Q: What does PBEsol give for PtB (space group I41/amd)?
A: The volume per atom is 10.7 Å^3/atom.
When PtB (P63/mmc) is measured, the volume is 9.91 Å³/atom (diffraction).

Q: What does PET-OMAD-S (machine-learned potential) give for triclinic ordered TaAs0.75P1.25 (space group P1, no. 1)?
A: The volume per atom is 16.4 Å^3/atom.

Q: What does PBEsol give for D019 MoRh3 (space group P63/mmc)?
A: The volume per atom is 13.8 Å^3/atom.
In the lab, it shows a volume of 14.02 Å³/atom (diffraction).

Task: estimate the MS-PBEl result for ZrNiCuAl (space group F-43m) (-0.75% biaxial strain in the (001) plane).
Answer: volume per atom 14.4 Å^3/atom

Task: estimate the PET-MAD-S 1.6+D3(BJ) (machine-learned potential) result for GaClBrI (space group P21/m).
Answer: volume per atom 35.1 Å^3/atom

Task: estimate the LDA result for monoclinic CuCsTe (space group P2_1/m, no. 11).
Answer: volume per atom 38.5 Å^3/atom

Q: What does PBEsol give for Ta2IrPtCu2Al2 (space group P-4m2)?
A: The volume per atom is 14.6 Å^3/atom.

Q: What does HSE06+D3(BJ) give for monoclinic In2Y2Se5S (space group Cm, no. 8) (-3% uniaxial strain along [001])?
A: The volume per atom is 26.6 Å^3/atom.

Q: What does LDA give for B33 NiHf?
A: The volume per atom is 15.2 Å^3/atom.

Q: What does rSCAN give for hexagonal VNb4CN4 (space group P-6m2, no. 187)?
A: The volume per atom is 10.7 Å^3/atom.

Q: What does r2SCAN give for tetragonal Mo2CrTa3 (space group P4/mmm, no. 123)?
A: The volume per atom is 16.0 Å^3/atom.

Q: What does BEEF-vdW give for orthorhombic Mo2Hf2C3N (space group Pmmm, no. 47)?
A: The volume per atom is 11.6 Å^3/atom.

Task: estimate the PBEsol result for tetragonal AlGaPbS4 (space group P4/nbm, no. 125).
Answer: volume per atom 22.7 Å^3/atom

Q: What does SCAN give for tetragonal PdZr2Sb3 (space group P-4m2, no. 115)?
A: The volume per atom is 22.1 Å^3/atom.

Task: estimate the PET-OMAD-S (machine-learned potential) result for double perovskite TaLuBa2O6.
Answer: volume per atom 14.6 Å^3/atom

Task: estimate the r2SCAN result for cubic PtTiSi (space group F-43m, no. 216).
Answer: volume per atom 16.9 Å^3/atom

Task: estimate the r2SCAN+rVV10 result for rhombohedral AlRuCl6 (space group R-3m, no. 166) (+2% uniaxial strain along [0001]) (remark: not the ground state).
Answer: volume per atom 30.5 Å^3/atom

Q: What does PET-OMat-S (machine-learned potential) give for orthorhombic In2CuCa (space group Cmcm, no. 63) (at 0.5 GPa)?
A: The volume per atom is 22.5 Å^3/atom.
Experimentally, In2CuCa (Cmcm) at ambient pressure has a volume of 22.09 Å³/atom (diffraction).

Task: estimate the PBEsol result for rhombohedral YAsO3 (space group R3m, no. 160).
Answer: volume per atom 17.1 Å^3/atom

Task: estimate the optB86b-vdW result for rhombohedral Ti3N2 (space group R-3c, no. 167).
Answer: volume per atom 11.1 Å^3/atom

Q: What does PET-OMAD-S+D3(BJ) (machine-learned potential) give for wurtzite BP?
A: The volume per atom is 11.3 Å^3/atom.
Experimentally, BP (F-43m) has a volume of 11.68 Å³/atom (diffraction).

Q: What does BEEF-vdW give for rhombohedral FeLiO3 (space group R-3, no. 148)?
A: The volume per atom is 9.7 Å^3/atom.

Q: What does r2SCAN give for CaY2F8 (space group C2/m)?
A: The volume per atom is 15.5 Å^3/atom.

Task: estimate the vdW-DF-C09 result for orthorhombic TaO2F (space group Imma, no. 74).
Answer: volume per atom 15.2 Å^3/atom